Calculated properties

Sc2IrAl [Fm-3m] by r²SCAN → enthalpy of formation -0.79 eV/atom
GaGeAs [P41212], (001) surface by r²SCAN → ionisation energy 4.97 eV
Au2Sn intermetallic [P-3m1, trigonal] by r2SCAN+rVV10 → incompressibility 98 GPa
braggite (Pt3PdS4) by r²SCAN → average volume per atom 17.2 A^3/atom
gadolinium rhodium iridium boride Gd2RhIrB4 [P2_1/m, monoclinic] by r2SCAN+rVV10 (remark: the magnetic order is undecided) → magnetic moment per atom 1.75 Bohr magnetons per atom
Cs4PrDy2BiSeS7 [P3m1], (11-20) surface by r²SCAN → surface energy σ 0.51 J m⁻²
UMoO6 [P4/nmm] by r²SCAN → enthalpy of formation -2.63 eV/atom; vs experimental value: UMoO6 (P21/c): formation enthalpy = -1972 kJ/mol (give or take 0.017, at 298 K, by scanning calorimetry of its decomposition)
MgB2O4 [I4_1/acd, tetragonal] by HSE06 → calculated direct gap E_g^dir 5.99 eV
LiMgAlF6 [P312], temperature: 300 by Boltzmann equation in r2SCAN → avg. lattice thermal conductivity (LTC) at 300 K with the r2SCAN meta-GGA 7.9 W/(m K), smallest principal value of the lattice thermal conductivity tensor at 300 K from the Boltzmann transport equation with r²SCAN 7.73 W/(m K), anisotropy factor κ_lat(max)/κ_lat(min) at T = 300 K from the BTE with the r2SCAN meta-GGA 1.05, mean relative spectral width of the phonon modes at 300 K from Boltzmann transport theory at the r²SCAN level 1.80 %, wave-like tunneling fraction of the lattice thermal conductivity at 300 K from the Boltzmann transport equation with r2SCAN 6.00 %
Pd2In2Ga intermetallic [P-3m1, trigonal], (10-10) surface plane by r²SCAN → surface energy σ 1.05 J m⁻²
majindeite (Mo3Mg2O8) by r2SCAN+U → r2SCAN+U phonon thermal conductivity in the a direction at 300 K from Boltzmann transport theory 22.63 W/(m K), κ_lat,b (300 K, BTE, r²SCAN+U) 22.63 W/(m K), lattice thermal conductivity along the c axis at 300 K (BTE, r2SCAN+U) 12.07 W/(m K), lattice thermal conductivity along the most conductive direction at 300 K (BTE, r2SCAN+U) 22.63 W/(m K), phonon mean free path at 50% cumulative lattice thermal conductivity at 300 K (BTE, r2SCAN+U) 78.2 nm, directionally averaged isotopically pure lattice thermal conductivity κ_lat at 300 K from the Boltzmann transport equation with r²SCAN+U 20.16 W/(m K)
TiSe [P63mc] by HSE06 → enthalpy of formation -1.07 eV/atom; vs experimental value: TiSe (phase not stated): formation enthalpy = -222 kJ/mol (298.15 K, provisional value, uncertainty 42 kJ/mol, phase homogeneity range uncertain, calorimetry)